Calculated properties

| Formula | Symmetry | System | Method | Remark | Result | measured |
|---|---|---|---|---|---|---|
| TeSeO6 | C2, monoclinic | - | r²SCAN+D3(BJ) | - | calculated band gap E_g 2.7 eV | - |
| zinc telluride | - | (110) slab, 4.4 Å thick film | SevenNet-l3i5 (machine-learned potential) | - | specific surface energy 0.2 J/m2 | surface energy = 0.56 J/m² ((110) face, fracture energy, fracture experiments) |
| CdZn2S3 | I-4m2, tetragonal | (100) slab, 5.9 Å thick film | CHGNet 0.3.0 (machine-learned potential) | - | specific surface energy 0.3 J/m2 | - |
| Co3Cu2 | Immm | (001) surface, 12.6 Å film | DFT (PBE) | - | DOS near E_F (about ±0.2 eV) 1.023 states/eV per atom; spin polarization ratio near the Fermi energy -67.04 %; highest spin magnetic moment among all atomic sites 1.662 μ_B | - |
| 1T-tin(IV) selenide | - | freestanding sheet, 1-layer-thick film | r²SCAN+rVV10 | - | valence band maximum below the vacuum level 6.3 eV | - |
| ordered PtNiSi0.5Ge1.5 | I4mm, tetragonal | - | DFT (PBEsol) | - | enthalpy of formation -0.4 eV per atom | - |
| MnZnTe2 | P-3m1, trigonal | (10-10) slab, 3.6 Å thick film | MACE-MPA-0 (machine-learned potential) | - | specific surface energy 0.3 J/m2 | - |
| lithium bromide | - | slab cut parallel to the (001) plane, thickness: approx. 14 Å | HSE06@PBE | - | E_vac − E_CBM 1.3 eV | - |
| Mn3Ge | Pm-3m, cubic | (111) slab, 6.2 Å thick film | WC | - | DOS near E_F (about ±0.2 eV) 1.316 states/eV per atom; spin polarization ratio near the Fermi energy -11.31 %; highest spin magnetic moment among all atomic sites 2.183 μ_B | - |
| Sn2Si5Ge7 | Imm2, orthorhombic | neutral germanium on the tin site (GeSn), 28 atoms per supercell | DFT (r2SCAN) | - | average outward movement of the atoms coordinating the defect site -0.135 Å; maximum host-atom displacement 0.160 Å | - |
| ordered W0.75Mo0.25Si2 | Pmmm, orthorhombic | aluminum dopant on a silicon site (AlSi) (next to 5 Si and 5 W), 1 in every 16 substituted | SevenNet-l3i5 (machine-learned potential) | - | substitutional energy 0.0 eV | - |
| ZrVSi | P4/nmm, tetragonal | (100) slab, 11.1 Å thick film | DFT (PBEsol) | - | DOS near E_F (about ±0.2 eV) 0.744 states/eV per atom | - |
| Cu3Au-type HfIr3 | - | scandium dopant on a hafnium site (ScHf), 1 in every 8 substituted | DFT (r2SCAN) | - | lattice parameter a 3.941 Å; average distance from the dopant site to its 12 nearest neighbors 2.789 Å; relative change in volume per atom -0.156 % | - |
| fct CoPt | - | (110) slab, 3.8 Å thick film | DFT (PBEsol) | - | work function 5.3 eV | - |
| thenardite (anhydrous sodium sulfate) | - | chlorine dopant on an oxygen site (ClO), 1 in every 16 substituted | r²SCAN+rVV10 | doubtful: it includes the strain energy of another functional's geometry | substitutional energy 3.1 eV | - |
| 3R-MoS2 | R3m | sheet, 3 layers | DFT (PBEsol) | doubtful | valence band maximum below the vacuum level 5.3 eV | MoS2 (2H monolayer, P63/mmc): ionisation energy = 6.02 eV (monolayer, UPS) |